| Compound | Symmetry | Case | Functional | Theoretical smallest valence-to-conduction band gap at the same k-point [eV] | lab value |
|---|---|---|---|---|---|
| NaAu₃TiTe₄ | P4̄3m, No. 215 | - | DFT-r2SCAN | 1.317 | - |
| ordered PbSe₀.₇₅Te₀.₂₅ | P4mm, No. 99 | - | GW (G₀W₀@r²SCAN) | 0.668 | - |
| C₅H₆N₂O₄ | P1̄, No. 2 | +3% biaxial strain in the (010) plane | HSE06+D3 | 5.003 | - |
| KSrCO₃F | P6̄m2, No. 187 | -3% biaxial strain in the (0001) plane, other dimensions held | HSE06@PBE | 6.143 | unstrained KSrCO3F (P-6m2): optical gap 6.36 eV (single crystal, UV transmission cut-off wavelength) |